Computed values

- trigonal Hf3TaFe8 [P3m1]: DFT-PBEsol near-Fermi-level density of states (DOS, window half-width ≈ 0.4 eV) 1.021 states/eV per atom, spin polarization near EF -8.60 %, maximum atom-resolved spin moment 1.719 μB; vs experiment: Hf3TaFe8 (P63/mmc): ordered moment 1.02 μB (for Fe, 2 K, neutron powder diffraction)
- fcc Ti: DFT (LDA) near-Fermi-level density of states (DOS, window half-width ≈ 0.2 eV) 1.595 states/eV per atom, average vF 3.746 10⁵ m/s, VRH shear modulus G 33.31 GPa, VRH-averaged elastic modulus E 91.57 GPa, elastic constant C11 141.0 GPa, elastic constant C12 111.8 GPa; vs experiment: Ti (P63/mmc): shear modulus 43.8 GPa (293 K, isotropic aggregate), Young's modulus 120 GPa (typical value)
- tetragonal HfGeO4 [P-4m2]: GW (G0W0@PBE) calculated direct gap Eg,dir 2.375 eV
- 6H-SiC [P6_3mc]: DFT-PBEsol lattice constant a 3.080 Å, unit cell dimension c 15.12 Å, ρ_calc 3.216 g/cm3, mean nearest-neighbor separation 1.886 Å; vs experiment: a = 3.081, c = 15.117 Å (6H, 297 K, Debye-Scherrer), density 3.2 g/cm³ (α (6H))
- orthorhombic PtCuAsS2 [Cmc2_1]: PET-MAD-S 1.6 (machine-learned potential) cell volume per atom 17.6 Å^3/atom; vs experiment: volume 17.45 Å³/atom (diffraction)
- hexagonal Mn2PCl [P-6m2], on the lattice of Mn2AsCl: DFT (LDA) maximum atom-resolved spin moment 4.276 μB
- C11b NbSi2: DFT-PBE cell volume per atom 14.8 Å^3/atom; vs experiment: NbSi2 (P6222): volume 14.60 Å³/atom (diffraction)
- monoclinic Cu2InScO4 [P2/m]: DFT-PBE average electron effective mass 0.65 m0
- BaCdBiF [P4/nmm], -1% uniaxial strain along [001]: DFT-r2SCAN softest optical mode frequency at q = 0 (negative if unstable) 33.86 1/cm
- trigonal AuCu5Br6 [P3m1]: GFN1-xTB (tight binding) softest optical mode frequency at q = 0 (negative if unstable) 14.27 1/cm
- cinnabar-type HgTe: PW91 (remark: without LO-TO splitting) highest Γ-point phonon frequency 159 1/cm; vs experiment: HgTe (zinc blende, F-43m): highest zone-centre phonon 116 cm⁻¹ (film, 1.5 K, resonant Raman scattering)
- monoclinic Zn2PbBi [Pm]: MACE-MPA-0 (machine-learned potential) (remark: doubtful) cell volume per atom 24.1 Å^3/atom
- rhombohedral Ba2BiSbO6, +1.6% biaxial strain in the (10-10) plane: DFT (LDA) calculated energy gap 1.76 eV
- 2H-WTe2: rev-vdW-DF2 cell volume per atom 25.5 Å^3/atom
- rock-salt LiF, +1% biaxial strain in the (001) plane, other dimensions held: DFT-PBE calculated energy gap 8.73 eV; vs experiment: unstrained LiF (Fm-3m): band gap 14.2 eV
- hcp Rh [P6_3/mmc]: DFT-PBEsol (remark: without LO-TO splitting) highest Γ-point phonon frequency 255 1/cm